Computed values

MACE-MPA-0 (machine-learned potential) predicts that face-centered cubic metallic silver has a bulk modulus of 82 GPa. As measured, it has a bulk modulus of 103 GPa (fcc, isothermal).
DFT-PBEsol gives Ga3PAsSb in P3m1 (on the lattice of In3PAsSb) a bulk modulus of 19 GPa.
MACE-MPA-0 (machine-learned potential) predicts that WMoO4 in P2/c, #13 (remark: doubtful: it relaxed to a cell whose proportions differ from the given one's by over 8%) has a bulk modulus of 182 GPa.
ADP (force field) gives ZrNb5 in P2/m a bulk modulus of 117 GPa.
DFT-PBE gives Ge2ZrHfO6 in P4/mmm, #123 a bulk modulus of 164 GPa.
PET-MAD-S 1.6 (machine-learned potential) predicts that In2YAlN4 in Cm, #8 has a bulk modulus of 138 GPa.
DFT-PBE gives coloradoite (mercury(II) telluride) a bulk modulus of 34 GPa. As measured, it has a bulk modulus of 43 GPa (zincblende).
DFT-r2SCAN gives MgAg2 in Fd-3m, #227 a bulk modulus of 79 GPa.
MACE-MPA-0 (machine-learned potential) gives Ta3SnTe6 in P6_3/mcm, #193 a bulk modulus of 34 GPa.
DFT (LDA) gives Ca6BiSbN2 in Fm-3m, #225 a bulk modulus of 62 GPa.
PET-OMAD-S (machine-learned potential) predicts that YInN2 in P3m1 has a bulk modulus of 118 GPa.
rev-vdW-DF2 gives wurtzite ZnO in P63mc a bulk modulus of 137 GPa. In experiments on it, the bulk modulus is 138.9 GPa (zincite, polycrystal, 298 K, isothermal, 99% dense, ultrasonic interferometry).
PET-OMAD-S (machine-learned potential) predicts that anatase-type tin(IV) oxide has a bulk modulus of 151 GPa. In the lab, SnO2 (rutile, P42/mnm) shows a bulk modulus of 212.3 GPa.
MACE-MPA-0 (machine-learned potential) gives rock-salt indium mononitride (at the lattice parameters of ZrN) a bulk modulus of 240 GPa. In the lab, InN (rock-salt, Fm-3m) shows a bulk modulus of 163 GPa (high-pressure phase, zero-pressure value, energy-dispersive XRD).
DFT-PBE gives InScNP in P3m1, #156 a bulk modulus of 87 GPa.
PBE+D3(BJ) predicts that monoclinic indium(II) selenide has a bulk modulus of 33 GPa. In experiments on it, the bulk modulus is 44 GPa (equation-of-state fit).